r²SCAN gives TaMnCoAl (F-43m) (under 3 GPa pressure) a volume of 13 Å³/atom.
PBEsol gives BeZn4SeTe4 (Imm2) (-0.75% biaxial strain in the (001) plane) a volume of 25 Å³/atom.
r²SCAN+D3(BJ) gives TiTeSe (Cm) a volume of 25 Å³/atom.
optB88-vdW gives BaNiO₃ (P6₃mc) (+1.5% [11-20] uniaxial strain) (remark: doubtful) a volume of 13 Å³/atom. Experiment gives unstrained BaNiO3 (P63mc) a volume of 13.20 Å³/atom (diffraction).
PET-OMat-S (machine-learned potential) predicts that InAl3Sb4 (P3m1) (+1% biaxial strain in the (11-20) plane) has a volume of 32 Å³/atom.
PET-MAD-S 1.6 (machine-learned potential) predicts that Mg₂Ag₂PdSn (Cm) has a volume of 18 Å³/atom.
LDA gives ordered Cs₀.₅Na₀.₅MgAs (P4mm) a volume of 27 Å³/atom.
BEEF-vdW predicts that ordered Sc₀.₂₅In₀.₂₅Ga₀.₅N (P3m1) (under 4.5 GPa pressure) has a volume of 13 Å³/atom.
HSE06 predicts that ordered Mg₀.₅Hg₀.₅S (R-3m) has a volume of 24 Å³/atom.
SOGGA predicts that monoclinic AlNbO₄ (ε_biax = +1% in the (001) plane) has a volume of 12 Å³/atom.
PBEsol predicts that Cs2NbOCl5 (I4mm) has a volume of 29 Å³/atom.
PBEsol+U predicts that LaZnSi (P6₃/mmc) has a volume of 22 Å³/atom.
r²SCAN predicts that Ga₃AlB₃N₇ (R3m) (under 12 GPa pressure) has a volume of 9 Å³/atom.
PET-MAD-S 1.6 (machine-learned potential) predicts that ZrNbRu (I4mm) has a volume of 18 Å³/atom.
Stillinger-Weber (force field) gives Si (Ia-3) (ε_biax = -2.4% in the (001) plane) a volume of 17 Å³/atom. In experiments on unstrained Si (Ia-3), the volume is 18.26 Å³/atom (diffraction).
PET-MAD-S 1.6 (machine-learned potential) gives Li7P (Fm-3m) a volume of 17 Å³/atom.
rVV10 gives ZrWS₂Te₂ (P3m1) (under 6 GPa pressure) a volume of 22 Å³/atom.
CHGNet 0.3.0 (machine-learned potential) gives Zr₃MnO (Pm-3m) (-1% [110] uniaxial strain) a volume of 18 Å³/atom.
HSE06 predicts that ordered Hf₀.₂₅Zr₀.₇₅Zn (Im-3m) has a volume of 18 Å³/atom.
BEEF-vdW gives Ta2Nb (I4/mmm) a volume of 18 Å³/atom.
r²SCAN+SOC gives Ta3ZrW2 (P4/mmm) (+1% uniaxial strain along [001]) a volume of 18 Å³/atom.
r²SCAN predicts that ordered In₀.₈Ga₀.₂P₀.₈Sb₀.₂ (Imm2) (under 6 GPa pressure) has a volume of 24 Å³/atom.
r²SCAN gives LaRhP (I41md) (-1.6% uniaxial strain along [110]) a volume of 20 Å³/atom.
EAM (force field) predicts that Pt (I4/mmm) has a volume of 16 Å³/atom. When Pt (Fm-3m) is measured, the volume is 15.08 Å³/atom (diffraction).
r²SCAN+rVV10+SOC gives Ga₃N₂As (P3m1) a volume of 15 Å³/atom.
HSE06 gives AgScAu₂Si₂ (Amm2) a volume of 18 Å³/atom.
AM05 gives Sc₃RhIn₃Si₂ (P-62m) a volume of 19 Å³/atom.
r²SCAN predicts that InGa2PSb2 (P3m1) (at 6 GPa) has a volume of 26 Å³/atom.
r²SCAN predicts that Sc₂Mn₂Ni₃Ru (Fmmm) has a volume of 14 Å³/atom.
B3LYP gives Ag₂ZnHfTe₄ (I-4) a volume of 34 Å³/atom.
HSE06 predicts that Nb6Mo3W (Amm2) has a volume of 17 Å³/atom.
PBEsol predicts that Pt₂InF₈ (C2/m) has a volume of 15 Å³/atom.